Computed values

When Ti₃Nb₂Al₃ (space group P6₃/mcm, no. 193) (+0.75% (101̄0) biaxial strain) is calculated with PBEsol, the average volume per atom is 17.1 Å^3/atom.
We ran PBEsol on Zr₂CN (space group Fd3̄m, no. 227) and found that its average volume per atom is 12.3 Å^3/atom.
We ran PBE on perovskite-type LaRh₃B and found that its average volume per atom is 15.7 Å^3/atom. When LaRh3B (Pm-3m) is measured, the volume is 15.27 Å³/atom (diffraction).
When Ru₃Sb₄ (space group C2/m, no. 12) (+2.25% axial strain in the [010] direction) is calculated with PET-OMAD-S (machine-learned potential), the average volume per atom is 19.5 Å^3/atom.
When RbNa₂FeF₅ (space group P4/mbm, no. 127) is calculated with PBE+U, the average volume per atom is 15.8 Å^3/atom.
When Ti₅Sn₃ (space group P6₃/mcm, no. 193) is calculated with PBEsol, the average volume per atom is 18.5 Å^3/atom. In experiments on it, the volume is 19.13 Å³/atom (diffraction).
When NiSi₃P₄ (space group I4̄2m, no. 121) (+1.5% (110) biaxial strain) is calculated with PBEsol, the average volume per atom is 17.6 Å^3/atom. When unstrained NiSi3P4 (I-42m) is measured, the volume is 17.22 Å³/atom (diffraction).
When CaCoNiAs₂ (space group I4̄m2, no. 119) (+2% (110) biaxial strain) is calculated with MACE-MPA-0 (machine-learned potential), the average volume per atom is 16.9 Å^3/atom.
When Hg₂Mg₃S₄Se (space group R3m, no. 160) is calculated with WC, the average volume per atom is 25.0 Å^3/atom.
We ran rev-vdW-DF2 on MoTiSe₃Te (space group P2₁/m, no. 11) (-0.5% axial strain in the [100] direction) and found that its average volume per atom is 22.2 Å^3/atom.
We ran optB88-vdW on PbSnSTe (space group P4/mmm, no. 123) (under 1 GPa) and found that its average volume per atom is 30.8 Å^3/atom.
We ran LDA on Pd2Ga (space group P-62m) and found that its average volume per atom is 14.0 Å^3/atom. Measurements on Pd2Ga (Pnma) find a volume of 14.54 Å³/atom (diffraction).